At the PBEsol level, Mg2RuIn (Imm2) shows a bulk modulus of 88 GPa.
At the AM05 level, MgCd3Hg2Se6 (P3m1) shows a volume of 28.5 Å³ per atom.
At the r2SCAN level, CrCo3Ni (Cm) (remark: doubtful) shows a formation energy of 0.11 eV per atom.
According to rSCAN, Cd3Se2Te (P3m1, #156) (+3% biaxial strain in the (0001) plane, other dimensions held) has an energy relative to the unstrained cell of 16.14 meV/atom and a mean in-plane stress, positive in tension of 2.807 GPa.
According to DD-r2SCANH, MgSiPAs (I212121, #24) has a theoretical band gap of 2.12 eV.
According to rVV10, BaSb2Te4 (R-3m, #166) has a volume of 36.9 Å³ per atom.
According to AM05, Al5P4Sb (I-4m2) has a volume of 22.1 Å³ per atom.
According to r2SCAN+D3(BJ), GaBrI2 (P-1, #2) (at 4 GPa) (remark: without LO-TO splitting) has a highest zone-center phonon frequency of 302 cm⁻¹.
According to r2SCAN, CdHOBr (P63mc, #186) (+4.5% biaxial strain in the (0001) plane, other dimensions held) has an energy relative to the unstrained cell of 25.05 meV/atom and a mean in-plane stress, positive in tension of 4.906 GPa.
In the lab, TiAg (P4/mmm) shows a volume of 17.17 Å³/atom (diffraction). At the r2SCAN level, TiAg (Pmma, #51) shows a volume of 17.2 Å³ per atom.
At the MACE-MPA-0 (machine-learned potential) level, ordered AlTa0.5Nb0.5O4 (Imm2, #44) shows a formation energy of -2.98 eV per atom.
According to r2SCAN, Li2CdSnTe4 (I-42m) has a formation energy of -0.67 eV per atom.